At the HSE06@PBE level, the neutral Sn<sub>Ge</sub> defect in orthorhombic SnGeSe<sub>2</sub> (Pmn2<sub>1</sub>, orthorhombic) (32 atoms per supercell) shows a computed widest gap near the Fermi level of 1.155 eV and a computed gap between filled and empty levels of 1.155 eV.
At the r2SCAN+rVV10 level, the (0001) face of hexagonal Mn<sub>3</sub>Sn (P6<sub>3</sub>/mmc, hexagonal) (film 4.2 angstroms in thickness) shows a magnetic moment of 2.7 μB per atom.
At the LAK level, Y5Ir3 (P4/ncc) shows a density of states within about 0.4 eV of the Fermi level of 0.615 states/eV per atom.
According to PBE+D3(BJ), gallium phosphide has a volume of 21 Å³ per atom. In the lab, it shows a volume of 20.24 Å³/atom (diffraction).
At the DFT-r2SCAN level, the neutral V<sub>Co</sub> defect (site 2 of 2) in tetragonal Co<sub>3</sub>NiSi<sub>8</sub> (I4/mmm, tetragonal) (24 atoms per supercell) shows a density of states within about 0.4 eV of the Fermi level of 0.233 states/eV per atom.
At the DFT-r2SCAN level, trigonal FeAl<sub>2</sub>F<sub>9</sub> (P-3m1, trigonal) shows a largest spin moment on one atom of 4.322 μB.
According to rev-vdW-DF2, orthorhombic PdSn has a density of states within about 0.2 eV of the Fermi level of 0.257 states/eV per atom.
According to DFT-PBEsol, the (110) face of rock-salt tantalum carbide (film 14.3 angstroms in thickness) (remark: doubtful: it includes the strain energy of another functional's geometry) has a surface energy of 3.6 J/m². Measurements on TaC (phase not stated) find a mean surface energy of 1.29 J/m² (1373 K).